First-principles data

1. AlMnHo (Imma, no. 74): r2SCAN atomic volume 19.7 Å³ per atom
2. LiHf3N4 (I4/mmm): r2SCAN atomic volume 11.1 Å³ per atom
3. CdMg<sub>3</sub>S<sub>4</sub> (Pmn2<sub>1</sub>, no. 31): r²SCAN+rVV10 atomic volume 23.0 Å³ per atom
4. tetragonal Heusler SnFeRh<sub>2</sub>: r2SCAN atomic volume 14.9 Å³ per atom
5. orthorhombic SnCaO<sub>3</sub>: r²SCANh atomic volume 12.3 Å³ per atom; vs experiment: volume 12.42 Å³/atom (diffraction)
6. NbCuK<sub>2</sub>S<sub>4</sub> (Fddd, no. 70): r²SCAN+rVV10 atomic volume 25.6 Å³ per atom; vs experiment: volume 26.50 Å³/atom (diffraction)
7. V<sub>6</sub>GeC<sub>3</sub> (P2<sub>1</sub>/m, no. 11): r2SCAN atomic volume 11.0 Å³ per atom
8. PtCrSbO6 (P42nm): r²SCAN+U atomic volume 10.8 Å³ per atom
9. half-Heusler BiPtY: r²SCAN+rVV10 atomic volume 24.8 Å³ per atom
10. Th2AsI2 (R-3m): rev-vdW-DF2 atomic volume 33.5 Å³ per atom
11. pyrite-type CdO<sub>2</sub>: r2SCAN atomic volume 12.5 Å³ per atom
12. Cu<sub>2</sub>SiSeS<sub>2</sub> (Imm2, no. 44): r2SCAN atomic volume 18.5 Å³ per atom